[PET-OMAD-S (machine-learned potential)] BC8 Ge, substitutional boron atom, 1 in every 32 substituted: substitution energy = 0.86 eV
[DFT (PBE)] SbAs, (11-20) film, about 10 Å thick (remark: doubtful): density of states within about 0.2 eV of the Fermi energy = 0.121 states/eV per atom
[MACE-MPA-0 (machine-learned potential)] manganese molybdenum nitride MnMoN2 [P6_3/mmc, No. 194]: heat of formation = -0.42 eV/atom
[AM05] ordered Ge0.4Si0.6 (001) [C2/m, No. 12], 16.0 Å film with H-terminated surfaces: EA = 3.60 eV
[optB88-vdW] ZrSiC2 (11-20) [R3m, No. 160], 6.6-Å-thick slab: EA = 2.87 eV
[r²SCAN+rVV10] MoSeTe [Pm, No. 6], antimony substitutional on tellurium (site 3 of 4), with 25% antimony: density of states within about 0.4 eV of the Fermi energy = 0.408 states/eV per atom
[PW91] magnesium oxide MgO: volume = 9.6 Å³/atom [measured: volume = 9.28 Å³/atom (77 K, diffraction)]
[LAK] RbSrCO3F, (11-20) film, about 8 Å thick, with S for the outermost O: ionization energy = 5.57 eV
[r2SCAN meta-GGA] rutile SnO2, neutral oxygen vacancy, in the oxygen-rich limit, using a cell of 24 atoms: formation energy E_f = 4.60 eV
[DFT-LDA] TiS2 [P-3m1], neutral S interstitial, 27-atom cell: density of states within about 0.4 eV of the Fermi energy = 0.321 states/eV per atom
[vdW-DF-cx] SnWO5 [Pm], V substituting for W (site 1 of 2), 1 in 4 (remark: doubtful: it includes the strain energy of another functional's geometry): substitution energy = 0.88 eV
[WC] TiZrSn2S8 [C2/m] (remark: doubtful: it includes the strain energy of another functional's geometry): alloy formation enthalpy from the R-3m parent compounds TiSn3S8 and TiZr3S8 = 31.30 meV/atom
[DFT (PBEsol)] HfGe2SiO8 [Cmmm, No. 65], neutral oxygen vacancy (next to 1 Ge, 1 Hf and 1 Si), 24 atoms per supercell: average outward displacement of the defect's nearest neighbors = -0.089 angstrom, max. displacement of host atoms = 0.620 angstrom
[PBE+D3(BJ)] 4H-SnSe2, ultrathin sheet, thickness of 5 layers: calculated lowest direct bandgap = 0.662 eV [measured: bulk SnSe2 (P-3m1): smallest direct gap = 1.62 eV (optical measurement)]
[r2SCAN meta-GGA] vanadium selenide VSe2, niobium substitutional on vanadium in a sheet, with 25% niobium and +1.5% equibiaxial strain in the sheet plane (remark: not the ground state; doubtful): work function Φ = 5.09 eV
[DFT (PBE)] Sc2InN3 [I4/mmm], (110) surface, 6.7 Å film: surface energy per unit area = 1.03 J m⁻²